First-principles data

K2ZnZrS4 in P2/m by HSE06 hybrid DFT → volumetric mass density 3.291 g/cm^3, nearest-neighbor distance averaged over all atoms 2.683 Å, lattice parameter a 6.734 Å, length of lattice vector b 3.761 Å, length of lattice vector c 7.622 Å, ∠(a, c) of the conventional cell 108.4 deg
GaS in C2/m by r2SCAN+D3(BJ) → volumetric mass density 3.886 g/cm^3, nearest-neighbor distance averaged over all atoms 2.330 Å, lattice parameter a 16.00 Å, length of lattice vector b 3.580 Å, length of lattice vector c 9.395 Å, ∠(a, c) of the conventional cell 104.1 deg; vs expt.: GaS (hexagonal (lamellar), P63/mmc): density = 3.86 g/cm³
Mg4Sc4CoNi in Cmmm by r2SCAN meta-GGA → volumetric mass density 3.235 g/cm^3, nearest-neighbor distance averaged over all atoms 2.887 Å, lattice parameter a 4.498 Å, length of lattice vector b 20.03 Å, length of lattice vector c 4.498 Å, average bond length from Co to its 8 closest atoms 2.722 Å
VCu7 in No. 225 by r2SCAN meta-GGA → volumetric mass density 8.565 g/cm^3, nearest-neighbor distance averaged over all atoms 2.571 Å, lattice parameter a 7.271 Å, mean distance between the copper site and the 12 closest atoms 2.571 Å
SrSiN2 in I-42d by r2SCAN meta-GGA → volumetric mass density 4.543 g/cm^3, nearest-neighbor distance averaged over all atoms 1.968 Å, lattice parameter a 5.416 Å, length of lattice vector c 7.164 Å, average bond length from Si to its 4 closest atoms 1.754 Å
Rh6ZnAgGa4 in No. 139 by r2SCAN meta-GGA → volumetric mass density 10.69 g/cm^3, nearest-neighbor distance averaged over all atoms 2.575 Å, lattice parameter a 4.239 Å, length of lattice vector c 18.49 Å, average bond length from Zn to its 8 closest atoms 2.717 Å, average bond length from Ag to its 8 closest atoms 2.717 Å
KAs4O6I in P6/mmm by HSE06 hybrid DFT → volumetric mass density 4.057 g/cm^3, nearest-neighbor distance averaged over all atoms 2.076 Å, lattice parameter a 5.289 Å, length of lattice vector c 9.488 Å, mean distance between the iodine site and the 24 closest atoms 3.831 Å; vs expt.: a = 5.27, c = 9.157 Å (diffraction)
Sn2Se5 in No. 12 by HSE06 hybrid DFT → volumetric mass density 4.869 g/cm^3, nearest-neighbor distance averaged over all atoms 2.557 Å, lattice parameter a 13.83 Å, length of lattice vector b 3.893 Å, length of lattice vector c 9.183 Å, ∠(a, c) of the conventional cell 119.3 deg
KYSeS in No. 12 by r2SCAN meta-GGA → volumetric mass density 3.567 g/cm^3, nearest-neighbor distance averaged over all atoms 2.925 Å, lattice parameter a 16.93 Å, length of lattice vector b 4.087 Å, length of lattice vector c 7.069 Å, ∠(a, c) of the conventional cell 114.5 deg
spinel Mg2GeO4, +1% equibiaxial strain in (001) by r2SCAN meta-GGA → volumetric mass density 4.334 g/cm^3, nearest-neighbor distance averaged over all atoms 1.864 Å, minimum distance from Ge to its nearest neighbors 1.787 Å, longest Ge bond length in the first coordination shell 1.787 Å, lattice strain perpendicular to the (001) planes -0.797 %; vs expt.: unstrained Mg2GeO4 (spinel, Fd-3m): density = 4.38 g/cm³
Zn4Sb2IBr in No. 82 by r2SCAN meta-GGA → volumetric mass density 4.968 g/cm^3, nearest-neighbor distance averaged over all atoms 2.621 Å, lattice parameter a 6.136 Å, length of lattice vector c 12.64 Å, mean distance between the antimony site and the 4 closest atoms 2.556 Å
BeGaB in No. 216 by r2SCAN meta-GGA → volumetric mass density 4.826 g/cm^3, nearest-neighbor distance averaged over all atoms 2.155 Å, lattice parameter a 4.976 Å, mean distance between the gallium site and the 4 closest atoms 2.155 Å
Sc3GaN4 in I4/mmm by HSE06 hybrid DFT → volumetric mass density 4.967 g/cm^3, nearest-neighbor distance averaged over all atoms 2.193 Å, lattice parameter a 4.449 Å, length of lattice vector c 8.802 Å, mean distance between the gallium site and the 6 closest atoms 2.207 Å
BaSn2Te3 in No. 164 by r2SCAN meta-GGA → volumetric mass density 5.778 g/cm^3, nearest-neighbor distance averaged over all atoms 3.275 Å, lattice parameter a 4.665 Å, length of lattice vector c 11.55 Å, mean distance between the barium site and the 6 closest atoms 3.468 Å
MgBeSe2 in No. 115 by r2SCAN meta-GGA → volumetric mass density 3.701 g/cm^3, nearest-neighbor distance averaged over all atoms 2.352 Å, average bond length from Mg to its 4 closest atoms 2.535 Å, average bond length from Be to its 4 closest atoms 2.291 Å
ZrTa3Ge2 in No. 42 by r2SCAN meta-GGA → volumetric mass density 12.38 g/cm^3, nearest-neighbor distance averaged over all atoms 2.683 Å, lattice parameter a 5.264 Å, length of lattice vector b 8.964 Å, length of lattice vector c 8.864 Å, mean distance between the germanium site and the 10 closest atoms 2.696 Å